Simulation summary

We ran PET-MAD-S 1.6 (machine-learned potential) on ScIrSn (P-62m) (remark: without LO-TO splitting) and found that its maximum zone-center phonon frequency (no LO-TO splitting) is 249 cm-1. When LaPdAuIn(11-20) surface (R3m) (7.1 Å thick) is calculated with DFT-HSE06, the vacuum work function is 3.1 eV. When a sheet of SrH2S2 (P-3m1) (1 layer) is calculated with DFT (LDA), the E_vac − E_VBM is 5.4 eV. When AgCuS (Pnma) is calculated with DFT-HSE06 (remark: doubtful), the average volume per atom is 19 Å³ per atom. In experiments on AgCuS (Pmc21), the volume is 17.63 Å³/atom (120 K, diffraction). We ran DFT-r2SCAN on a neutral Te vacancy (site 2 of 2) in Ge6SSe3Te2 (P3m1) (36 atoms/cell) and found that its average displacement of first-nearest-neighbor atoms away from the defect site is -0.202 angstrom and its greatest distance moved by any host atom is 0.397 angstrom. When a S dopant on an O site (site 2 of 5) in Y2VO5 (C2/c) (substituted fraction x = 1/20) is calculated with SCAN+rVV10, the net spin magnetization integrated over the cell is 4 μ_B and the maximum atom-resolved spin moment is 0.914 μ_B. When Fe5PtPd3Ni(1 1 0) surface (P4mm) (7.5 Å thick) is calculated with HSE03, the mean density of states in a window of roughly ±0.2 eV centred on EF is 0.373 states/eV per atom, the spin polarisation near the Fermi level is -23.22 % and the maximum atom-resolved spin moment is 3.574 μ_B. When a neutral native vanadium interstitial in Ta4V2C3 (P3m1) (supercell size: 36 atoms, reference: pure elements) is calculated with DFT-r2SCAN (remark: doubtful), the energy of formation is 4.8 eV. We ran DFT-PBEsol on a neutral Si vacancy in BaCaGa2Si2 (P6_3/mmc) (36 atoms/cell) and found that its mean density of states in a window of roughly ±0.4 eV centred on EF is 0.416 states/eV per atom. We ran rVV10 on Te2As2S (R-3m) (remark: doubtful) and found that its harmonic mean of the directional hole effective masses is 0.275 mₑ. We ran DFT-HSE06 on HfNb2Ga2(1 0 0) surface (P4/mbm) (7.0 Å thick) and found that its calculated band-gap energy is 0.0 eV. We ran MACE-MPA-0 (machine-learned potential) on Mg2CdHgSe4 (I-42m) and found that its formation energy from the elements is -0.8 eV per atom. When a Co dopant on a Zn site (12-fold site) in Hf3Zn3N (Fd-3m) (substituted fraction x = 1/12) is calculated with DFT-HSE06, the mean density of states in a window of roughly ±0.4 eV centred on EF is 0.458 states/eV per atom. We ran DFT-r2SCAN on a neutral Zr vacancy in Hf3Zr3NiSb2 (P31m) (27 atoms/cell) and found that its mean density of states in a window of roughly ±0.4 eV centred on EF is 0.778 states/eV per atom. When Cu8In (I4/mmm) is calculated with DFT-r2SCAN, the C33 is 177.3 GPa, the C44 is 76.09 GPa, the polycrystalline Poisson's ratio ν (Hill average) is 0.358, the polycrystalline longitudinal sound velocity is 4.717 km s⁻¹, the speed of sound (shear waves, polycrystal) is 2.216 km s⁻¹ and the elastic Debye temperature θD is 319.9 K. We ran DFT-r2SCAN on the (001) surface of MnGeO3 (C2/c) (7.7 Å film) (remark: not the ground state) and found that its E_vac − E_VBM is 5.1 eV.